{"compound": "strontium aluminum telluride SrAl₂Te₄", "space_group": "I422, tetragonal", "method": "r2SCANh", "net magnetic moment μ [μB per atom]": 0.0}
{"compound": "bismuth oxide (Bi₂O₃)", "space_group": "P3̄m1, trigonal", "method": "DFT (PBE)", "net magnetic moment μ [μB per atom]": 0.0}
{"compound": "calcium zinc oxysulfide (CaZnOS)", "space_group": "P3m1, trigonal", "method": "r2SCANh", "net magnetic moment μ [μB per atom]": 0.0}
{"compound": "YbOCl", "space_group": "P4/nmm", "method": "r2SCAN+rVV10", "remark": "the magnetic order is undecided", "net magnetic moment μ [μB per atom]": 0.0, "experimental value": "YbOCl (layered trigonal R-3m): saturation moment per atom = 0.5667 μB (single crystal, in a saturating field, in the basal plane, 1.8 K, vibrating sample magnetometry)"}
{"compound": "Tb4Ni5Ga3", "space_group": "Pm", "method": "DFT (PBE)", "remark": "4f moments left out", "net magnetic moment μ [μB per atom]": 0.0}
{"compound": "gadolinium gallium sulfide Gd₃GaS₆", "space_group": "Cmc2₁, orthorhombic", "method": "DFT (PBE)", "net magnetic moment μ [μB per atom]": 0.0}
{"compound": "samarium nickel aluminum germanide Sm₃NiAl₃Ge₂", "space_group": "P6̄2m, hexagonal", "method": "DFT (r2SCAN)", "remark": "4f moments left out", "net magnetic moment μ [μB per atom]": 0.0}
{"compound": "Dy3TiBi5", "space_group": "P63/mcm", "method": "r2SCAN+rVV10", "remark": "4f moments left out", "net magnetic moment μ [μB per atom]": 0.0}
{"compound": "Sr₂PI", "space_group": "Fd3̄m, cubic", "method": "HSEsol", "net magnetic moment μ [μB per atom]": 0.0}
{"compound": "Ba-Pt-Zn compound BaPt₂Zn₃", "space_group": "Cmcm, orthorhombic", "method": "DFT (r2SCAN)", "net magnetic moment μ [μB per atom]": 0.0}
{"compound": "NaCaC₂N", "space_group": "Cm, monoclinic", "method": "DFT (r2SCAN)", "net magnetic moment μ [μB per atom]": 0.0}
{"compound": "rubidium potassium manganese fluoride Rb₂KMnF₆", "space_group": "I4/m, tetragonal", "method": "r2SCAN+U", "remark": "the magnetic order is undecided", "net magnetic moment μ [μB per atom]": 0.4}
{"compound": "lanthanum cobalt carbide LaCoC₂", "space_group": "Amm2, orthorhombic", "method": "DFT (r2SCAN)", "net magnetic moment μ [μB per atom]": 0.0}
{"compound": "barium praseodymium manganese sulfide BaPr₂MnS₅", "space_group": "I4/mcm, tetragonal", "method": "DFT (r2SCAN)", "remark": "4f moments left out", "net magnetic moment μ [μB per atom]": 0.0}
{"compound": "Hf-Tc-Bi compound Hf₆TcBi₂", "space_group": "P6̄2m, hexagonal", "method": "DFT (r2SCAN)", "net magnetic moment μ [μB per atom]": 0.0}
{"compound": "copper platinum chloride Cu₂PtCl₆", "space_group": "R3̄, rhombohedral", "method": "r2SCAN+rVV10", "net magnetic moment μ [μB per atom]": 0.0}
{"compound": "Ba5IrGe2", "space_group": "Fmmm", "method": "DFT (r2SCAN)", "net magnetic moment μ [μB per atom]": 0.0}
{"compound": "NaBaBi", "space_group": "P-62m", "method": "DFT (r2SCAN)", "net magnetic moment μ [μB per atom]": 0.0}
{"compound": "Mg₂HgZnPo₄", "space_group": "Pmn2₁, orthorhombic", "method": "r2SCAN+rVV10", "net magnetic moment μ [μB per atom]": 0.0}
{"compound": "Cs₃SbO₃", "space_group": "P2₁3, cubic", "method": "r2SCAN+rVV10", "net magnetic moment μ [μB per atom]": 0.0}
{"compound": "BaPb(OH)₆", "space_group": "P3, trigonal", "method": "DFT (r2SCAN)", "net magnetic moment μ [μB per atom]": 0.0}
{"compound": "cubic cesium silver antimony chloride", "method": "hybrid DFT (HSE06)", "net magnetic moment μ [μB per atom]": 0.0}
{"compound": "Co2CrAl", "space_group": "Fm-3m", "method": "DFT (PBE)", "net magnetic moment μ [μB per atom]": 0.8, "experimental value": "saturation moment per atom = 0.388 μB (at 4.2 or 5 K)"}
{"compound": "NaVTeO₆", "space_group": "R3, rhombohedral", "method": "DFT (r2SCAN)", "net magnetic moment μ [μB per atom]": 0.0}
{"compound": "CaPt(CN)₂", "space_group": "Cmcm, orthorhombic", "method": "DFT (PBEsol)", "net magnetic moment μ [μB per atom]": 0.0}
{"compound": "cerium yttrium tungsten nitride CeYW₂N₆", "space_group": "Cm, monoclinic", "method": "DFT (r2SCAN)", "remark": "the magnetic order is undecided", "net magnetic moment μ [μB per atom]": 0.0}
{"compound": "titanium orthosilicate (TiSiO₄)", "space_group": "F4̄3m, cubic", "method": "DFT (LDA)", "net magnetic moment μ [μB per atom]": 0.0}
{"compound": "Ti-Ta-Co compound TiTaCo", "space_group": "Fddd, orthorhombic", "method": "DFT (PBE)", "net magnetic moment μ [μB per atom]": 0.0}
{"compound": "radium ruthenium oxide RaRu₂O₆", "space_group": "P3̄1m, trigonal", "method": "DFT (r2SCAN)", "net magnetic moment μ [μB per atom]": 0.0}
{"compound": "Rb₂SiCl₆", "space_group": "Fm3̄m, cubic", "method": "r2SCAN+rVV10", "net magnetic moment μ [μB per atom]": 0.0}
{"compound": "Rh-Ti-Ga compound Rh₂TiGa", "space_group": "Fm3̄m, cubic", "method": "DFT (r2SCAN)", "net magnetic moment μ [μB per atom]": 0.0}
{"compound": "hafnium zirconium cobalt boride HfZrCo₆B₄", "space_group": "P6/mmm, hexagonal", "method": "DFT (PBE)", "net magnetic moment μ [μB per atom]": 0.0}